Calculations on the (110) surface of Hf2Au3 in I4/mmm (4.9 Å film) with r2SCAN yield a γ_surf of 1.38 J m-2.
With HISS, we obtain for Al substituting for B in a sheet of AgBSe2 (1 in 8) (remark: doubtful) a VBM depth below vacuum of 6.45 eV.
Calculations on the Ni2CuAl4 (010) surface in #38 (4.1 Å thin film) with HSE06 (remark: doubtful: it includes the strain energy of another functional's geometry) yield a γ_surf of 1.97 J m-2.
Calculations on Sr4Sn2PO7 in #8 (pair arrangement: intermediate) with SCAN0 yield a theoretical widest band gap in the vicinity of the Fermi level of 2.219 eV and a theoretical E_gap (HOMO-LUMO) of 2.219 eV.
With TASK, we obtain for the Cs2HOCl (010) surface in #11 (9.3 Å thin film) a VBM depth below vacuum of 4.69 eV.
With EAM (force field), we obtain for Ta3W2Mo in #156 a lowest optical-branch frequency at the BZ center (negative for an imaginary mode) of 113.5 cm^-1.
Calculations on a lithium dopant on a silicon site (6-fold site) in benitoite-type BaSi4O9 (site fraction 1/8) with HSE06 yield a theoretical widest band gap in the vicinity of the Fermi level of 4.904 eV, a theoretical E_gap (HOMO-LUMO) of 0.000 eV, a total spin magnetic moment of the cell of 3 μ_B and a maximum local spin moment of 0.349 μ_B.
With SevenNet-l3i5 (machine-learned potential), we obtain for L21 TaNi2Ga a volume of 13.4 Å³ per atom. Experiment gives it a volume of 13.05 Å³/atom (diffraction).
Calculations on a nanosheet of Li2PdBr6 in #162 (layer number N = 1) with HSE06+D3 yield a mean nearest-neighbor separation of 2.518 Å, a geometric thickness (center to center of the outermost atoms) of 2.885 Å and a cell length a of 6.528 Å.
Calculations on a neutral cobalt-on-nickel antisite in Zr4CoNi in #97 (supercell size: 24 atoms) with HSE06 yield an average DOS within approximately ±0.4 eV of the Fermi level of 0.869 states/eV per atom.
With r2SCAN+rVV10, we obtain for a neutral magnesium monovacancy in ordered Mg0.5Cd0.5S0.5Te0.5 in #24 (supercell size: 32 atoms) (remark: doubtful) a total spin magnetic moment of the cell of 0.425 μ_B and a maximum local spin moment of 0.128 μ_B.
Calculations on a neutral scandium-on-potassium antisite in K2ScRuO6 in #225 (vs. pure elements, 40 atoms/cell) with LDA (remark: doubtful: it includes the strain energy of another functional's geometry) yield a ΔEf of -4.42 eV.
Calculations on the TlO4Br (001) surface in #62 (3.8 Å thin film) with PBEsol yield a CBM depth below vacuum of 4.21 eV.
With BEEF-vdW, we obtain for CuZnP2O7 in #15 a magnetic moment of 0.09 Bohr magnetons per atom.
With PET-MAD-S 1.6 (machine-learned potential), we obtain for B4PAs2Sb in #8 (remark: without LO-TO splitting) a highest Γ-point phonon frequency of 743 cm^-1.
With WC, we obtain for the ordered Sr0.5Ca1.5Ge (110) surface in #26 (12.8 Å thin film) a CBM depth below vacuum of 1.08 eV.